Computed values

| compound | space group | system | observed | theory | remark | result |
|---|---|---|---|---|---|---|
| ScAlO3 | C2/c | - | - | DFT (PBE) | - | lowest optical phonon at the zone centre (negative if imaginary) -199.6 cm⁻¹ |
| NiAs-type manganese antimonide | P6₃/mmc | - | volume 21.26 Å³/atom (diffraction) | DFT (PBE) | - | volume 20.3 Å³/atom |
| GaAlN₂ | P3m1 | +2% equibiaxial strain in (0001) | - | PET-OMat-S (machine-learned potential) | without LO-TO splitting | top optical phonon 672 cm-1 |
| AlMoCo₆ | P6̄m2 | - | - | DFT (PBE) | - | volume 11.5 Å³/atom |
| MgMnO₃ | I4/mcm | - | - | DFT (PBE) | doubtful: it includes the strain energy of another functional's geometry | energy of formation -1.92 eV/atom |
| Mn₂STe | Pm | - | - | DFT (PBE) | doubtful: it includes the strain energy of another functional's geometry | energy of formation -0.35 eV/atom |
| Y₂ScInN₄ | R3m | -2.4% equibiaxial strain in (112̄0) | - | DFT (PBEsol) | - | volume 12.6 Å³/atom |
| Fe₃GaB | Pm3̄m | ↑↓↑↓ spin stacking of (111) planes | - | PW91 | - | volume 11.6 Å³/atom |
| Ti₂NbCo₂Al₃ | Pmm2 | uniaxial [100] strain of -3.6% | - | DFT (PBE) | - | density of states within about 0.2 eV of the Fermi level 0.912 states/eV per atom; spin polarisation near the Fermi level 10.28 %; largest spin moment on one atom 0.583 μB; energy relative to the unstrained cell 5.955 meV/atom; uniaxial stress, positive in tension -3.042 GPa |
| Li₃AuO | Pm3̄m | - | - | PW91 | - | shear modulus (Hill average) 32.75 GPa; Young's modulus (Hill average) 81.33 GPa; elastic constant C11 83.10 GPa; elastic constant C12 37.10 GPa; elastic constant C44 41.51 GPa |
| HfZr2TiO8 | Pm | +1.2% uniaxial strain along [100] | - | DFT (PBE) | - | volume 20.3 Å³/atom |
| MgZn₃O₄ | P3m1 | - | - | MACE-MPA-0 (machine-learned potential) | - | volume 12.3 Å³/atom |
| C54 titanium disilicide | - | +2.25% equibiaxial strain in (001) | - | DFT (PBE) | - | longest distance from Ti to its first shell of neighbours 2.839 Å; strain normal to the (001) plane -0.700 % |
| strontium germanate (SrGeO₃) | R32 | external pressure of 20 GPa | - | GLLB-SC | - | hole mass (harmonic mean over directions) 2.324 m_e |
| molybdenum disulfide (MoS₂) | - | atomically thin sheet, +1.5% equibiaxial in-plane strain | - | DFT-LDA | - | lowest optical phonon at the zone centre (negative if imaginary) 284.9 cm⁻¹ |
| ZnGe3O7 | C2 | - | - | MACE-MPA-0+D3(BJ) (machine-learned potential) | - | energy of formation -1.78 eV/atom |
| aluminum selenide (Al₂Se₃) | R3 | - | Al2Se3 (wurtzite, P63mc): band gap 3.1 eV (298 K) | PBEsol+D3 | - | theoretical band gap 0.97 eV |
| L12 ScPt₃ | - | - | volume 15.45 Å³/atom (diffraction) | DFT (PBEsol) | - | volume 15.4 Å³/atom |
| spinel CdIn2O4 | Fd-3m | +1.5% uniaxial strain along [110] | unstrained CdIn2O4 (Fd-3m): volume 13.75 Å³/atom (diffraction) | CHGNet 0.3.0 (machine-learned potential) | - | volume 14.5 Å³/atom |
| sodium bismuth sulfide (NaBiS₂) | R3̄m | +0.75% equibiaxial strain in (0001) | - | DFT (PBE) | - | energy relative to the unstrained cell 0.737 meV/atom; mean in-plane stress, positive in tension 0.679 GPa |
| Ge3SSe2 | Immm | - | - | PET-MAD-S 1.6 (machine-learned potential) | - | energy of formation -0.14 eV/atom |
| YBi₂ | Cmce | - | - | DFT (PBE) | - | density of states within about 0.4 eV of the Fermi level 0.399 states/eV per atom |
| Sn2GeSiO8 | I-4 | - | - | SevenNet-0 (machine-learned potential) | - | volume 10.5 Å³/atom |
| YGaAlN₃ | C2/m | - | - | DFT (PBEsol) | - | theoretical band gap 1.88 eV |
| B20 ruthenium monosilicide | - | - | - | PET-MAD-S 1.6+D3(BJ) (machine-learned potential) | - | volume 12.8 Å³/atom |
| Ca2ZnF6 | Immm | - | - | DFT (PBEsol) | - | lattice constant a 3.768 Å; lattice constant b 5.292 Å; lattice constant c 11.08 Å; density 3.900 g/cm³; mean distance to the nearest neighbour 2.221 Å |
| In₂AlGaO₆ | R3 | -2% equibiaxial strain in (0001) | - | DFT (PBEsol) | - | strain normal to the (0001) plane 1.680 % |
| Hg₂ZnSeTe₂ | Imm2 | - | - | DFT (PBEsol) | - | volume 30.2 Å³/atom |
| Lu₂CoTiO₆ | Fm3̄m | - | - | rev-vdW-DF2+U | - | net moment 0.09 μB/atom |
| Ge3Sn3N8 | P-6 | at 10 GPa | - | DFT (PBE) | - | lattice constant a 8.220 Å; lattice constant c 3.200 Å; density 6.084 g/cm³; mean distance to the nearest neighbour 1.886 Å |
| D019 Ti₃Ga | - | uniaxial [112̄0] strain of +0.75% | - | DFT (r2SCAN) | without LO-TO splitting | top optical phonon 295 cm-1 |
| indium monoselenide (InSe) | - | atomically thin sheet | - | DFT (PBEsol) | - | theoretical band gap 1.64 eV |